DFT results

ilmenite-type LiNbO3 [R-3], (0001) surface, 14.2 Å film | PBEsol | valence band maximum below the vacuum level 6.7 eV
CdSnP₂(112̄0) slab [R3m], 8.3 Å thick film | PBEsol | valence band maximum below the vacuum level 5.1 eV
rutile GeO₂(001) slab [P4₂/mnm], 7.2 Å thick film | PBEsol+D3(BJ) | valence band maximum below the vacuum level 7.0 eV
SrH₂(311) slab [Fm3̄m], 10.6 Å thick film | LDA | valence band maximum below the vacuum level 4.1 eV
CsTlClI [P4mm], (110) surface, 13.7 Å film | HSE06@PBE | valence band maximum below the vacuum level 5.4 eV
CuPt-ordered In₀.₅Al₀.₅P(112̄0) slab, 8.0 Å thick film | AM05 | valence band maximum below the vacuum level 5.5 eV
Sn2S3Se, sheet | r2SCAN | valence band maximum below the vacuum level 6.5 eV
zinc-blende ZnSe(110) slab, 10.0 Å thick film | revPBE+D3(BJ) | valence band maximum below the vacuum level 5.5 eV [expt.: ionisation energy = 6.82 eV ((110) face, photothreshold)]
ordered AlP₀.₅As₀.₅(112̄0) slab [R3m], 5.9 Å thick film | PW91 | valence band maximum below the vacuum level 5.3 eV
ordered Hf₀.₅Ti₀.₅O₂(001) slab [C2/m], 14.5 Å thick film | rev-vdW-DF2 | valence band maximum below the vacuum level 7.1 eV
ordered In₀.₃₇₅Ga₀.₆₂₅Se [Cm], nanosheet, 1 layer thick | PBE+D3(BJ) | valence band maximum below the vacuum level 5.8 eV
Si4C3Ge [Cm], (010) surface, 8.1 Å film | PBE | valence band maximum below the vacuum level 4.8 eV
alpha-GeSe [Pnma], sheet, 1 layer | rev-vdW-DF2 | valence band maximum below the vacuum level 4.7 eV [expt.: GeSe (orthorhombic (GeS-type, Pnma)): ionisation energy = 5.47 eV (photoemission)]
ZnSiN₂(112̄0) slab [P3m1], 4.6 Å thick film | PBEsol+D3(BJ) | valence band maximum below the vacuum level 5.6 eV
PbSn₃O₄ [Amm2], nanosheet, 2 layers thick | HSE06@PBE (remark: doubtful) | valence band maximum below the vacuum level 4.3 eV
ordered Mg₀.₂₅Zn₀.₇₅S₀.₅Te₀.₅(112̄0) slab [P3m1], 8.3 Å thick film | PBE | valence band maximum below the vacuum level 5.5 eV